Simulation summary

formula	space group	system	theory	remark	result	experiment
InSc5GaN7	Cm	-	mBJ	-	hole mass (harmonic mean over directions) 0.897 m_e	-
tetragonal Zn4SnSiO8	I-4, tetragonal	-	PBEsol	-	density 5.143 g/cm³; mean distance to the nearest neighbour 1.839 Å; lattice constant a 7.163 Å; lattice constant c 6.749 Å; mean distance from the Sn site to its 4 nearest neighbours 1.946 Å	-
tetragonal Sb	P4/mmm, tetragonal	-	r2SCAN	-	density of states within about 0.4 eV of the Fermi level 0.488 states/eV per atom; highest zone-centre vibration of the computed cell 75.82 cm⁻¹	-
TiMo3N4	P2/m	-1.6% biaxial strain in the (100) plane	MACE-MPA-0 (machine-learned potential)	-	energy relative to the unstrained cell 11.34 meV/atom; mean in-plane stress, positive in tension -11.49 GPa	-
orthorhombic Mo3VSe8	Pmm2, orthorhombic	-	r2SCAN+D3(BJ)	-	density of states within about 0.4 eV of the Fermi level 0.266 states/eV per atom	-
rhombohedral Cs4MgAs2Cl12	R-3m, rhombohedral	+0.5% biaxial strain in the (10-10) plane	PBEsol	-	volume 29.0 Å³/atom	-
monoclinic Fe2Co2Ni	C2/m, monoclinic	at 10 GPa	PBE	-	volume 10.7 Å³/atom	-
trigonal Ca2NH	P-3m1, trigonal	-	SevenNet-0 (machine-learned potential)	-	volume 16.6 Å³/atom	Ca2NH (Fd-3m): volume 16.28 Å³/atom (293 K, diffraction)
monoclinic RuRh	P2/m, monoclinic	-	PBE	-	shortest distance from Rh to another atom 2.652 Å	-
monoclinic PdIn2	C2/m, monoclinic	on the lattice of AgIn2	PBEsol	-	mean distance to the nearest neighbour 2.982 Å; mean distance from the Pd site to its 12 nearest neighbours 3.105 Å	-
orthorhombic Ta2NbSi6	C222, orthorhombic	+2.4% biaxial strain in the (001) plane, other dimensions held	PBE	-	density of states within about 0.2 eV of the Fermi level 0.363 states/eV per atom; energy relative to the unstrained cell 21.04 meV/atom; mean in-plane stress, positive in tension 9.113 GPa	-
orthorhombic SnSi11	C222, orthorhombic	at 12 GPa	r2SCAN	-	volume 14.8 Å³/atom	-
tetragonal Ba2ZrRuO6	P4/mmm, tetragonal	-	PBE	-	volume 14.2 Å³/atom	-
trigonal Cd4SSeTe2	P3m1, trigonal	-	PET-OMat-S (machine-learned potential)	-	energy of formation -0.52 eV/atom	-
L12 LuAl3	-	-1% biaxial strain in the (001) plane	r2SCAN	-	volume 17.9 Å³/atom	-
orthorhombic Sr2YFe4O8	Cmmm, orthorhombic	-	PBE+U	-	volume 13.9 Å³/atom	-
cubic InN	F-43m, cubic	-	WC	doubtful: it includes the strain energy of another functional's geometry	energy relative to the wurtzite structure 10.57 meV/atom	-
monoclinic MgCdZn2Si2O8	C2, monoclinic	-1.5% biaxial strain in the (010) plane	MACE-MPA-0 (machine-learned potential)	-	volume 12.4 Å³/atom	-
rhombohedral Zn7S4Se3	R3m, rhombohedral	-2.4% biaxial strain in the (0001) plane	optB88-vdW	-	volume 21.2 Å³/atom	-
Heusler MnRu2Si	-	-	PBEsol	-	energy of formation -0.47 eV/atom	-
monoclinic Rb2K2Se3S3	Cm, monoclinic	-	PW91	-	volume 32.1 Å³/atom	-
L10 MnGa	-	at 9 GPa	PBE	-	lowest optical phonon at the zone centre (negative if imaginary) 206.0 cm⁻¹	-
orthorhombic SrLaFeO4	Cmcm, orthorhombic	-	PBE	-	density 6.061 g/cm³; mean distance to the nearest neighbour 2.138 Å; lattice constant a 5.367 Å; lattice constant b 13.15 Å; lattice constant c 5.379 Å; mean distance from the Fe site to its 6 nearest neighbours 2.026 Å	-
cubic AgCuCoSn	F-43m, cubic	at 7.5 GPa	PBEsol	-	lattice constant a 6.070 Å; density 10.37 g/cm³; mean distance to the nearest neighbour 2.629 Å; shortest distance from Ag to its first shell of neighbours 2.629 Å; longest distance from Ag to its first shell of neighbours 2.629 Å; change in volume -4.782 %	-